Formula, Symmetry, Case, Functional, Remark, Result, expt.
4H-ZnS, #186, -, HISS, -, calculated largest Eg near the Fermi energy 3.994 eV; calculated energy gap between occupied and unoccupied states 3.994 eV, band gap = 3.85 eV (4H)
CaVO2, C2/m, -, HSE06, -, calculated largest Eg near the Fermi energy 2.954 eV; calculated energy gap between occupied and unoccupied states 2.954 eV; maximum spin magnetic moment on a single atom 2.373 μ_B, -
rhombohedral InGa₂AlO₆, #148, "neutral vacant aluminum site (Va_Al), 40-atom cell", HSE06, -, calculated largest Eg near the Fermi energy 3.233 eV; calculated energy gap between occupied and unoccupied states 0.342 eV; total magnetization of the cell 3 μ_B; maximum spin magnetic moment on a single atom 0.359 μ_B, -
tetragonal Fe₄TiSi₃, #123, "phosphorus dopant on a silicon site (P_Si) (site 1 of 3), 1 in 12", HSE06, -, calculated largest Eg near the Fermi energy 0.887 eV; calculated energy gap between occupied and unoccupied states 0.000 eV, -
rhombohedral InGaZnO₄, #160, "neutral interstitial nitrogen (Nᵢ), 28-atom cell", PBEsol, doubtful, calculated largest Eg near the Fermi energy 0.497 eV, "undoped InGaZnO4 (R-3m): band gap = 3.27 eV (powder, optical gap)"
Ba2LaNbO6, C2/m, -, PBEsol, -, calculated largest Eg near the Fermi energy 3.114 eV; calculated energy gap between occupied and unoccupied states 3.114 eV, -
tetragonal MgGeP₂, #122, "iridium dopant on a magnesium site (Ir_Mg), 1 in 10", r2SCAN, -, calculated largest Eg near the Fermi energy 0.582 eV; calculated energy gap between occupied and unoccupied states 0.000 eV, "undoped MgGeP2 (sphalerite, F-43m): band gap = 2.0 eV"
cubic perovskite RbCaH₃, -, "strontium dopant on a calcium site (Sr_Ca), 1 in 8", PBEsol, -, calculated largest Eg near the Fermi energy 2.921 eV; calculated energy gap between occupied and unoccupied states 2.921 eV, -